## SrBi4ZnO12(001) slab (space group P21/m)
r2SCAN+rVV10 results
IE (semilocal DFT): 8.40 eV
semilocal EA: 7.12 eV

## MnTiF8 (space group C2/m), (100) surface
r2SCAN+rVV10 results
IE (semilocal DFT): 10.28 eV
semilocal EA: 8.39 eV

## Mg3W2Mo2N8H2(0001) slab (space group P-3m1)
r2SCAN+rVV10 results
IE (semilocal DFT): 1.47 eV
semilocal EA: 0.84 eV

## Na2Se(11-22) slab (space group P63/mmc), against: water
r2SCAN+rVV10 results
IE (semilocal DFT): 4.83 eV
semilocal EA: 2.53 eV

## double perovskite La2MgZrO6(010) slab, against: GaAs
r²SCAN results
IE (semilocal DFT): 6.30 eV
semilocal EA: 1.51 eV

## Ti2Fe3Si(010) slab (space group Immm)
r2SCAN+rVV10 results
IE (semilocal DFT): 4.28 eV
semilocal EA: 3.90 eV

## Cd3Te2Se (space group Cc), (010) surface, atoms: as cut, against: InP
r2SCAN+rVV10 results
IE (semilocal DFT): 5.15 eV
semilocal EA: 4.11 eV
conduction band offset relative to InP (semilocal DFT): 0.21 eV
VBO for holes coming from InP (non-hybrid DFT): -0.23 eV
limiting barrier height for carriers from InP without a hybrid functional: -0.23 eV

## TiO2(001) slab (space group Cmce)
r²SCAN results
IE (semilocal DFT): 7.29 eV
semilocal EA: 4.79 eV
experiment: TiO2 (P42/mnm): ionisation energy = 7.36 eV (single crystal, (001) face, photoelectron spectroscopy); TiO2 (phase not stated): electron affinity = 4.1 eV